trigonal InGaSe2 (P3m1), sheet, 1 monolayer; LDA (remark: doubtful: it includes the strain energy of another functional's geometry); formation energy: -0.46 eV/atom
LaCo2Ge2 (I4/mmm); revPBE; volume: 17.8 Å³/atom
cubic Ge3N4 (I-43d), neutral point defect Va(Ge), supercell of 28 atoms; GGA-PBE; mean outward shift of the defect site's first shell of neighbours: 0.013 Å; largest shift of a host atom: 0.098 Å
tetragonal NbGe2 (I4/mmm); GGA-PBEsol; lattice constant a: 3.357 Å; lattice constant c: 8.484 Å; density: 8.273 g/cm³; mean distance to the nearest neighbour: 2.751 Å; shortest distance between two atoms: 2.751 Å [experimental value: NbGe2 (CrSi2 type, P6222): density = 8.2 g/cm³ (x-ray density)]
Nb3Cd (Pm-3n); GGA-PBEsol; volume: 17.9 Å³/atom
Ga5AlP3As3 (Pmm2), neutral Ga-on-P antisite (site 1 of 3), 24-atom cell, from the pure elements; MACE-MPA-0+D3(BJ) (machine-learned potential); formation energy: 1.54 eV
rhombohedral LuAlO3 (R3c); GGA-PBEsol; highest zone-centre vibration of the computed cell: 732.5 cm⁻¹
monoclinic HfSn2S5Se (Cm); LDA; calculated band gap: 0.22 eV
(001) ZrSi2-type HfSi2 surface, 3.6 Å thick film; r²SCAN; work function: 4.35 eV [experimental value: HfSi2 (Cmcm): work function = 4.51 eV (298 K)]
211 MAX phase V2AlC, neutral point defect Va(V), 32-atom supercell, referenced to the pure elements; r²SCAN; formation energy: 3.86 eV
tetragonal W3Ge2Si4 (I4/mmm); GGA-PBEsol; density of states within about 0.4 eV of the Fermi level: 0.194 states/eV per atom
CuIn2 (C2/m), (010) surface, 5.3 Å film; LDA; work function: 4.28 eV
B2 ScAg (Pm-3m), (110) surface, 4.9 Å film; PW91; work function: 3.12 eV
monoclinic Cs2TiPS (P2/m), point defect Se(P), site fraction 1/5; GGA-PBE; substitution energy: -0.76 eV
CsCl-type AlRh, point defect Mo(Al), x_Mo = 12.5%; GGA-PBE; lattice constant a: 3.028 Å; mean distance from the doped site to its 8 nearest neighbours: 2.653 Å; change in volume per atom: 2.613 %
Ir2P (Fm-3m), (111) surface, 6.5 Å film; r²SCAN+rVV10 (remark: doubtful: it includes the strain energy of another functional's geometry); surface energy: 2.34 J/m2
Ca2BiNbO6 (Amm2), W substituting for Nb, 1 in 4; LDA (remark: doubtful: it includes the strain energy of another functional's geometry); substitution energy: 2.69 eV
InSc3N4 (Pmm2), Hg substituting for Sc (site 3 of 3), under +2% of biaxial strain in the (001) plane ({10-10} on the underlying hexagonal axes), 1 in 12; r²SCAN (remark: doubtful: the moment doesn't fit the electron count, so bands are partly filled on this k-mesh); net spin moment of the cell: 0.704 μB; largest spin moment on one atom: 0.177 μB
alpha-AuSe (C2/m), P substituting for Se (site 1 of 2), 1 in 12; rVV10; substitution energy: 0.66 eV
PdSn4 (Ccce); GGA-PBE; formation energy: -0.23 eV/atom [experimental value: formation enthalpy = -135 kJ/mol]
HfNi4As2 (P42/mnm), (001) surface, 9.4 Å film; r²SCAN+rVV10; density of states within about 0.2 eV of the Fermi level: 0.772 states/eV per atom
(110) face-centered cubic Ti surface, 11.5 Å thick film; GGA-PBE (remark: doubtful: it includes the strain energy of another functional's geometry); surface energy: 1.86 J/m2 [experimental value: Ti (phase not stated): mean surface energy = 1.69 J/m² (solid-vapor, at the melting point)]
(11-20) hexagonal TaPbS2 surface (P63/mmc), 4.9 Å thick film; GGA-PBE; work function: 4.24 eV
hexagonal NbW3Se8 (P-6m2), point defect I(Se) (site 2 of 4), site fraction 1/24; optB88-vdW; density of states within about 0.4 eV of the Fermi level: 0.291 states/eV per atom
PtNiSi2 (Pmc21), (010) surface, 11.6 Å film; r²SCAN+rVV10; density of states within about 0.2 eV of the Fermi level: 0.469 states/eV per atom
(010) orthorhombic ScGaN2 surface (Pmmn), 9.0 Å thick film; GGA-PBEsol (remark: doubtful: it includes the strain energy of another functional's geometry); surface energy: 1.11 J/m2
AsPTe3 (C2/m), sheet, 1 layer; r²SCAN; electron effective mass: 0.13 m_e
WMoCuAl5 (P4/mmm), Co substituting for Cu, 1 in 4; GGA-PBE; substitution energy: 0.53 eV
(11-20) trigonal AgCuCl2 surface (P3m1), 5.9 Å thick film; GGA-PBE; calculated band gap: 1.55 eV
tetragonal PbTiO3 (P4mm); HSE; calculated band gap: 3.26 eV
CrB-type YSi; PET-OMAD-S (machine-learned potential); formation energy: -0.93 eV/atom [experimental value: formation enthalpy = -135 kJ/mol, or -0.698 eV/atom (298 K)]
GaInSb2 (Cm); r²SCAN; volume: 25.6 Å³/atom